DFT results

With GW (G0W0 from PBE), we obtain for La2BiF2Cl (P4mm, tetragonal) a calculated Eg (direct) of 0.442 eV.

With GW (G0W0 from PBEsol), we obtain for GaAlO3 (R3, rhombohedral) a calculated electronic band gap of 6.20 eV. When GaAlO3 (alloy, R-3c) is measured, the band gap is 6.45 eV (film, XPS energy-loss onset).